DFT results

With GGA-PBEsol, we obtain for Zr6Al2BC (R-3m) a ΔEf of -0.48 eV atom⁻¹.

With GGA-PBEsol, we obtain for Ta4AlGa (Cmmm) a ΔEf of -0.12 eV atom⁻¹.

Calculations on La3Y2AlO9 (P3m1) with MACE-MPA-0+D3(BJ) (machine-learned potential) yield a ΔEf of -3.40 eV atom⁻¹.

With PET-OMat-S (machine-learned potential), we obtain for Ta2MnPd9 (I4/mmm) (I4/mmm order with 67% unlike pairs) (remark: not the ground state) a ΔEf of -0.41 eV atom⁻¹.

Calculations on Cd5Cu (P4/mmm) with GGA-PBEsol yield a ΔEf of 0.05 eV atom⁻¹.

With PET-OMat-S (machine-learned potential), we obtain for NbV3CN3 (P3m1) a ΔEf of -0.87 eV atom⁻¹.

With HSE06, we obtain for VCrC (P-31m) a ΔEf of -0.04 eV atom⁻¹.

With LDA, we obtain for Ni2AgIn2 (P3m1) (remark: doubtful: it includes the strain energy of another functional's geometry) a ΔEf of -0.10 eV atom⁻¹.

With MACE-MPA-0 (machine-learned potential), we obtain for Ti5Al6 (Cmmm) a ΔEf of -0.35 eV atom⁻¹.

Calculations on ZrSn4S7Se3 (P3m1) with rev-vdW-DF2 yield a ΔEf of -0.68 eV atom⁻¹.

Calculations on NbP (niobium phosphide) (Pnma) with HSE06 yield a ΔEf of -0.86 eV atom⁻¹.

Calculations on Zr3Co2NiSi3 (P3m1) with r²SCAN yield a ΔEf of -0.42 eV atom⁻¹.

Calculations on TiIrCoAl (F-43m) with LDA yield a ΔEf of -0.81 eV atom⁻¹.

Calculations on AuGaP2Se6 (P-31c) with rMS-RPBEl (remark: doubtful: it includes the strain energy of another functional's geometry) yield a ΔEf of -0.05 eV atom⁻¹.

With r2SCAN+rVV10, we obtain for SnPbSeTe (R3m) a ΔEf of -0.47 eV atom⁻¹.

Calculations on beta-nickel oxalate with r²SCAN (remark: doubtful: it includes the strain energy of another functional's geometry) yield a ΔEf of -1.24 eV atom⁻¹. In experiments on it, the formation enthalpy is -857.1 kJ/mol (National Bureau of Standards tables' recommended value).